DFT results

compound  space group  system  theory  remark  result  measured
BeHg4Se5  I-4  -1.6% biaxial strain in the (100) plane  DFT-r2SCAN  -  unit cell dimension c 5.898 angstrom; theoretical density 7.642 g/cm³; mean nearest-neighbor separation 2.450 angstrom; d_min(Be–first shell) 2.243 angstrom; first-shell Be bond distance (max.) 2.250 angstrom; strain along the (100) plane normal 2.030 %  -
Mo2GaC MAX phase  P63/mmc  +0.75% uniaxial strain along [11-20]  DFT-r2SCAN  -  unit cell dimension c 13.01 angstrom; theoretical density 8.529 g/cm³; mean nearest-neighbor separation 2.272 angstrom; d_min(Ga–first shell) 2.747 angstrom; first-shell Ga bond distance (max.) 3.086 angstrom; average lateral strain -0.210 %  unstrained Mo2GaC (Cr2AlC type, P63/mmc): c = 13.18 Å; unstrained Mo2GaC (P63/mmc): density = 8.79 g/cm³ (theoretical density from lattice parameters)
Hf3Ni3Ge2Si  P-62m  +1.2% biaxial strain in the (10-10) plane  DFT-r2SCAN  -  unit cell dimension c 3.821 angstrom; theoretical density 10.86 g/cm³; mean nearest-neighbor separation 2.522 angstrom; d_min(Ni–first shell) 2.435 angstrom; first-shell Ni bond distance (max.) 3.031 angstrom; strain along the (10-10) plane normal -1.205 %  -
hexagonal tricobalt nitride  -  -0.8% biaxial strain in the (10-10) plane  DFT-PBEsol  -  unit cell dimension c 4.239 angstrom; theoretical density 8.656 g/cm³; mean nearest-neighbor separation 1.840 angstrom; d_min(N–first shell) 1.838 angstrom; first-shell N bond distance (max.) 1.846 angstrom; strain along the (10-10) plane normal 0.817 %  unstrained Co3N (hexagonal close-packed): density = 7.92 g/cm³
HfPd5Al4  P4/mmm  -  DFT-r2SCAN  doubtful  unit cell dimension c 16.00 angstrom  -
CoAg2Al2  R3m  no spin  DFT-PBEsol  doubtful  unit cell dimension c 32.21 angstrom  -
rutile tin dioxide  -  -1.5% biaxial strain in the (100) plane  DFT-HSE06  -  unit cell dimension c 3.145 angstrom; theoretical density 6.998 g/cm³; mean nearest-neighbor separation 2.048 angstrom; d_min(O–first shell) 2.048 angstrom; first-shell O bond distance (max.) 2.062 angstrom; strain along the (100) plane normal 1.919 %  unstrained SnO2 (rutile, P42/mnm): a = 4.737, c = 3.186 Å (298 K); unstrained SnO2 (tetragonal, P42/mnm): density = 6.85 g/cm³ (298 K)
Cs2RbNbOF5  I4mm  -1% biaxial strain in the (100) plane  DFT-r2SCAN  -  unit cell dimension c 9.257 angstrom; theoretical density 4.476 g/cm³; mean nearest-neighbor separation 2.304 angstrom; d_min(O–first shell) 1.779 angstrom; first-shell O bond distance (max.) 1.779 angstrom; strain along the (100) plane normal 0.990 %  -
Sn2Ge3SSe4  R3m  +1.2% biaxial strain in the (10-10) plane  DFT-HSE06  -  unit cell dimension c 53.42 angstrom; theoretical density 5.380 g/cm³; mean nearest-neighbor separation 2.677 angstrom; d_min(Se–first shell) 2.637 angstrom; first-shell Se bond distance (max.) 3.131 angstrom; strain along the (10-10) plane normal -0.823 %  -
Mn3Cu2Cd3  Immm  -  DFT-r2SCAN  doubtful  unit cell dimension c 14.97 angstrom  -
ScNi2Si3  I4/mmm  +3% uniaxial strain along [100]  DFT-r2SCAN  -  unit cell dimension c 23.19 angstrom; theoretical density 4.775 g/cm³; mean nearest-neighbor separation 2.348 angstrom; d_min(Sc–first shell) 2.908 angstrom; first-shell Sc bond distance (max.) 3.040 angstrom; average lateral strain -0.596 %  -
Pd4Ag  R-3m  -1% uniaxial strain along [11-20]  DFT-r2SCAN  -  unit cell dimension c 34.51 angstrom; theoretical density 11.55 g/cm³; mean nearest-neighbor separation 2.754 angstrom; d_min(Pd–first shell) 2.754 angstrom; first-shell Pd bond distance (max.) 2.841 angstrom; average lateral strain 0.364 %  -
Ta3WS6  R3  +1.6% uniaxial strain along [11-20]  DFT-r2SCAN  -  unit cell dimension c 18.25 angstrom; theoretical density 8.670 g/cm³; mean nearest-neighbor separation 2.427 angstrom; d_min(S–first shell) 2.398 angstrom; first-shell S bond distance (max.) 2.546 angstrom; average lateral strain -0.752 %  -
C2H10N2O5  P2_12_12  -  r²SCAN+D3(BJ)  doubtful: two programs disagree under rVV10  unit cell dimension c 3.647 angstrom  a = 8.035, b = 10.309, c = 3.795 Å (diffraction, on the paper's own axes)
B5P2Bi2Sb  R3m  -1.2% biaxial strain in the (11-20) plane  DFT-r2SCAN  -  unit cell dimension c 43.60 angstrom; theoretical density 6.777 g/cm³; mean nearest-neighbor separation 2.076 angstrom; d_min(Bi–first shell) 2.248 angstrom; first-shell Bi bond distance (max.) 2.363 angstrom; strain along the (11-20) plane normal 0.469 %  -
ZrIr2Co  P4/mmm  -2.4% biaxial strain in the (100) plane  DFT-r2SCAN  -  unit cell dimension c 3.755 angstrom; theoretical density 15.60 g/cm³; mean nearest-neighbor separation 2.672 angstrom; d_min(Zr–first shell) 2.672 angstrom; first-shell Zr bond distance (max.) 2.754 angstrom; strain along the (100) plane normal 2.277 %  -
V4CrMn  P4/mmm  +2.4% biaxial strain in the (100) plane  DFT-r2SCAN  -  unit cell dimension c 9.060 angstrom; theoretical density 6.747 g/cm³; mean nearest-neighbor separation 2.510 angstrom; d_min(Cr–first shell) 2.517 angstrom; first-shell Cr bond distance (max.) 2.517 angstrom; strain along the (100) plane normal -1.488 %  -
MnFeGe2  P4/mmm  -1.5% biaxial strain in the (100) plane  DFT-PBEsol  -  unit cell dimension c 5.674 angstrom; theoretical density 9.049 g/cm³; mean nearest-neighbor separation 2.480 angstrom; d_min(Mn–first shell) 2.482 angstrom; first-shell Mn bond distance (max.) 2.482 angstrom; strain along the (100) plane normal 1.369 %  -
LiCd2ScTe4  I-42m  -  DFT-PBEsol  doubtful  unit cell dimension c 12.76 angstrom  -
LiCaLuF6  P3  +0.8% uniaxial strain along [1-100]  DFT-r2SCAN  -  unit cell dimension c 3.550 angstrom; theoretical density 5.540 g/cm³; mean nearest-neighbor separation 2.170 angstrom; d_min(Li–first shell) 2.102 angstrom; first-shell Li bond distance (max.) 2.243 angstrom  -
Hf2ScN  P6_3/mmc  -3% biaxial strain in the (10-10) plane  DFT-r2SCAN  -  unit cell dimension c 15.19 angstrom; theoretical density 10.26 g/cm³; mean nearest-neighbor separation 2.440 angstrom; d_min(Hf–first shell) 2.217 angstrom; first-shell Hf bond distance (max.) 2.273 angstrom; strain along the (10-10) plane normal 1.663 %  -
Cd3SnSeTe3  R3m  -  DFT-r2SCAN  doubtful  unit cell dimension c 41.72 angstrom  -
Ir4Au5Ni  P4/mmm  -  DFT-r2SCAN  doubtful  unit cell dimension c 19.73 angstrom  -
HfMoN2  P-6m2  -0.75% biaxial strain in the (10-10) plane  DFT-r2SCAN  -  unit cell dimension c 10.15 angstrom; theoretical density 11.45 g/cm³; mean nearest-neighbor separation 2.185 angstrom; d_min(N–first shell) 2.131 angstrom; first-shell N bond distance (max.) 2.344 angstrom; strain along the (10-10) plane normal 0.902 %  -
NiAu3In  I4mm  -2% biaxial strain in the (100) plane  DFT-r2SCAN  -  unit cell dimension c 16.91 angstrom; theoretical density 15.01 g/cm³; mean nearest-neighbor separation 2.755 angstrom; d_min(Au–first shell) 2.648 angstrom; first-shell Au bond distance (max.) 3.261 angstrom; strain along the (100) plane normal 4.192 %  -
Ba2Cu4Sn3Bi  P-4m2  +1% biaxial strain in the (100) plane  DFT-r2SCAN  -  unit cell dimension c 10.99 angstrom; theoretical density 7.457 g/cm³; mean nearest-neighbor separation 2.864 angstrom; d_min(Ba–first shell) 3.498 angstrom; first-shell Ba bond distance (max.) 3.908 angstrom; strain along the (100) plane normal -0.857 %  -
VMoNi8  P4/m  +1.6% uniaxial strain along [100]  DFT-r2SCAN  -  unit cell dimension c 3.462 angstrom; theoretical density 9.220 g/cm³; mean nearest-neighbor separation 2.468 angstrom; d_min(Ni–first shell) 2.455 angstrom; first-shell Ni bond distance (max.) 2.573 angstrom; average lateral strain -0.581 %  -
BaAg2Ge2  I4/mmm  +0.8% uniaxial strain along [100]  DFT-r2SCAN  -  unit cell dimension c 10.68 angstrom; theoretical density 7.183 g/cm³; mean nearest-neighbor separation 2.791 angstrom; d_min(Ge–first shell) 2.508 angstrom; first-shell Ge bond distance (max.) 2.729 angstrom; average lateral strain -0.207 %  unstrained BaAg2Ge2 (I4/mmm): a = 4.58, c = 10.69 Å (diffraction)
Ti2AlC MAX phase  -  +1.5% biaxial strain in the (10-10) plane  DFT-r2SCAN  -  unit cell dimension c 13.92 angstrom; theoretical density 3.939 g/cm³; mean nearest-neighbor separation 2.306 angstrom; d_min(C–first shell) 2.099 angstrom; first-shell C bond distance (max.) 2.119 angstrom; strain along the (10-10) plane normal -0.541 %  unstrained Ti2AlC (211 MAX phase, P63/mmc): density = 4.1 g/cm³; unstrained Ti2AlC (211 MAX, P63/mmc): c = 13.6 Å (powder)
Ba2LaTaO6  R-3  +0.75% uniaxial strain along [1-100]  DFT-HSE06  -  unit cell dimension c 14.87 angstrom; theoretical density 7.123 g/cm³; mean nearest-neighbor separation 2.178 angstrom; d_min(O–first shell) 1.999 angstrom; first-shell O bond distance (max.) 2.001 angstrom; average lateral strain -0.334 %  -
InGa2Se4  P-42m  +2.4% biaxial strain in the (100) plane  DFT-r2SCAN  -  unit cell dimension c 6.319 angstrom; theoretical density 4.844 g/cm³; mean nearest-neighbor separation 2.491 angstrom; d_min(Se–first shell) 2.449 angstrom; first-shell Se bond distance (max.) 2.716 angstrom  -
Hf2Rh2Zn  Immm  -  DFT-r2SCAN  doubtful: two programs disagree under PBEsol  unit cell dimension c 7.413 angstrom  -